1. Lu$_{2}$AsTe in P$\bar{3}$m1: HISS+SOC density of electronic states g(E) within roughly 0.4 eV on either side of the Fermi level 0.320 states/eV per atom
2. Ba$_{2}$Cd$_{4}$InSi$_{3}$ in P$\bar{4}$m2: mBEEF mean atomic volume 25.4 Å³ per atom
3. V7Ni in I4/mmm: r2SCAN mean atomic volume 12.9 Å³ per atom
4. AgAlS$_{2}$ in P3m1, +1% axial strain in the [11$\bar{2}$0] direction: B3PW91 computed minimum direct band gap 3.216 eV [experimental value: AgAlS2 (I-42d): band gap 3.19 eV (the energy of the direct band-edge exciton, at 300 K, by thermoreflectance spectroscopy, on a single crystal)]
5. Ag$_{2}$YAsO$_{4}$ in P2/m: LDA (remark: doubtful: it includes the strain energy of another functional's geometry) E$_{form}$ -1.47 eV per atom
6. Cs2NaGaBr6 in Fm-3m: PBEsol electron effective mass 0.31 m_e
7. MgCoAgIn in P-42m: r2SCAN mean atomic volume 16.9 Å³ per atom
8. YO$_{2}$ in P4$_{2}$/mnm: r2SCAN density of electronic states g(E) within roughly 0.2 eV on either side of the Fermi level 1.773 states/eV per atom
9. CrZrN$_{2}$ in C2/m, parallel magnetic moments: PBEsol total magnetic moment per atom 0.54 μB per atom
10. Fe5GaGe2 in I4/mmm: PBEsol+SOC density of electronic states g(E) within roughly 0.2 eV on either side of the Fermi level 0.568 states/eV per atom, largest local spin magnetic moment μ$_{spin}$ 2.378 μ_B, maximum on-site orbital magnetic moment (absolute value) 0.054 μ_B
11. RhCoPtAl in Pmmm, ↑↑↓: r2SCAN (remark: doubtful: it relaxed to a cell whose proportions differ from the given one's by over 8%) total magnetic moment per atom 0.23 μB per atom
12. KInBr$_{3}$ in R$\bar{3}$: HSE06 computed minimum direct band gap 2.545 eV
13. NbMoS4 in R3m: r²SCAN+D3(BJ) mean atomic volume 18.5 Å³ per atom
14. BaPtGe2 in R-3m: BLYP mean atomic volume 25.9 Å³ per atom
15. KCl3 in R-3m: PET-OMAD-S (machine-learned potential) mean atomic volume 38.1 Å³ per atom
16. Mo4AuGeC2 in P-6m2: r2SCAN a 3.130 Å, length of lattice vector c 12.85 Å, density 10.32 g/cm^3, average distance from each atom to its closest neighbor 2.275 Å